Simulation summary

formula & space group & system & experiment & method & n at 589 nm including e–h interaction \\
\hline
BaCaS2 & R-3m & - & - & HSE06+BSE & 2.444 \\
magnesium germanium nitride (MgGeN$_{2}$) & I$\bar{4}$2d, #122 & -2.4% (110) biaxial strain & - & HSE06+BSE & 2.310 \\
MgSe & P4/nmm & - & MgSe (halite type, Fm-3m): refractive index = 2.48 (at 589 nm) & HSE06+BSE & 2.606 \\
BaTa2O6 & P4/mmm & - & - & HSE06+BSE & 2.343 \\
Ba3Hf2ZrO9 & P-3m1 & - & - & HSE06+BSE & 2.191 \\
AlO$_{6}$Pb$_{2}$Ta & Fm$\bar{3}$m, #225 & cell parameters taken from Ba$_{2}$AlTaO$_{6}$ & - & HSE06+BSE & 2.701 \\
ordered Ba$_{0.25}$Ca$_{0.75}$S & Cmmm, #65 & - & - & HSE06+BSE & 2.422 \\
lanthanum(III) oxide (La$_{2}$O$_{3}$) & R$\bar{3}$, #148 & - & La2O3 (P-3m1): refractive index = 2.03 (at 589 nm) & HSE06+BSE & 2.080 \\
KAg2PO3S & Cm & - & - & HSE06+BSE & 2.279 \\
AlB$_{3}$N$_{4}$ & P$\bar{4}$3m, #215 & - & - & HSE06+BSE & 2.196 \\
tetragonal BiOBr & P4/nmm & - & BiOBr (layered BiOBr, P4/nmm): refractive index = 2.2 (nanostructure, at 1550 nm, in the basal plane, spectral ellipsometry) & HSE06+BSE & 2.738 \\
aluminum nitride (AlN) & F$\bar{4}$3m, #216 & under uniaxial strain of -0.5% in the [111] direction & unstrained AlN (wurtzite, P63mc): refractive index = 2.15 (300 K, infrared) & HSE06+BSE & 2.261 \\